DFT results

RPBE gives ErFeO3 (Pnma) a static dielectric constant ε<sub>0</sub> of 54.4.

As measured, Ba3O13V4 (C2/c) has a static permittivity of 9.6 (polycrystal, microwave dielectric measurement). r²SCAN0 gives Ba<sub>3</sub>O<sub>13</sub>V<sub>4</sub> (C2/c) a static dielectric constant ε<sub>0</sub> of 9.3.

When Ba4NaO12Sb3 (Im-3m) is measured, the static permittivity is 14.8 (cubic, at 1 MHz). LDA predicts that Ba<sub>4</sub>NaO<sub>12</sub>Sb<sub>3</sub> (Im-3m) has a static dielectric constant ε<sub>0</sub> of 23.4.

As measured, CdSnP2 (I-42d) has a static permittivity of 11.8 (chalcopyrite). PBE+D3 gives chalcopyrite cadmium tin phosphide (I-42d) a static dielectric constant ε<sub>0</sub> of 15.3.